Simulation summary

crystal & symmetry & system & method & remark & result & observed \\
\hline
B2Te5 & I4/m & - & DFT-PBEsol & - & direction-averaged hole mass m$_h$ (harmonic mean) 0.293 mₑ & - \\
Ti$_2$SrGeO$_6$ & No. 123 & - & MACE-MPA-0 (machine-learned potential) & - & formation energy from the elements -2.69 eV per atom & - \\
SnZnF$_6$ & No. 6 & +2% biaxial strain in the (100) plane & r²SCAN+D3(BJ)-ATM & - & m$_e$* 0.50 mₑ & - \\
TiO$_2$ & No. 62 & - & DFT-PBE & - & energy relative to anatase 10.26 meV atom⁻¹ & - \\
InS & No. 12 & +1% biaxial strain in the (001) plane, other dimensions held & PBE+D3(BJ) & - & lowest zone-centre optic mode frequency (negative when imaginary) 54.54 cm⁻¹ & - \\
Mg$_3$SeTe$_2$ & No. 44 & - & PBEsol+D3(BJ) & doubtful & direction-averaged hole mass m$_h$ (harmonic mean) 0.758 mₑ & - \\
wurtzite AlAs & P63mc & -2% biaxial strain in the (10-10) plane & DFT-PBEsol & - & strain-induced change in total energy 8.476 meV atom⁻¹; mean in-plane normal stress in the tension-positive convention -2.983 GPa & - \\
ordered Hg$_{0.5}$Mg$_{0.5}$S & No. 186 & - & DFT (LDA) & - & m$_e$* 0.11 mₑ & - \\
FeMo & No. 67 & - & DFT-PBEsol & - & magnetization M 1.05 μB/atom & - \\
ordered Ge$_{0.625}$Si$_{0.375}$ & No. 25 & +0.75% uniaxial strain along [100] & DFT (LDA) & - & calculated lowest direct bandgap 0.560 eV & - \\
cubic CsPbCl3 & Pm-3m & +0.8% biaxial strain in the (111) plane & DFT-PBEsol & - & volume per atom 35.5 Å^3/atom & unstrained CsPbCl3 (Pm-3m): volume = 35.22 Å³/atom (diffraction) \\
ordered Hf$_{0.5}$Zr$_{0.5}$GeO$_4$ & No. 119 & - & DFT-PBE & - & formation energy from the elements -2.51 eV per atom & - \\